{"formula": "cubic Hf3N4", "xc": "r²SCAN+D3(BJ)", "volume [Å³/atom]": 10.7, "measured": "volume = 10.75 Å³/atom (diffraction)"}
{"formula": "rhombohedral YTiN2", "sg": "R-3m, no. 166", "xc": "GGA-PBEsol", "volume [Å³/atom]": 11.5}
{"formula": "rhombohedral Hg4Mg3Se2Te5", "sg": "R3m, no. 160", "xc": "HSE", "volume [Å³/atom]": 32.7}
{"formula": "rhombohedral In7PAs6", "sg": "R3m, no. 160", "case": "at p = 4 GPa", "xc": "GGA-PBEsol", "volume [Å³/atom]": 26.1}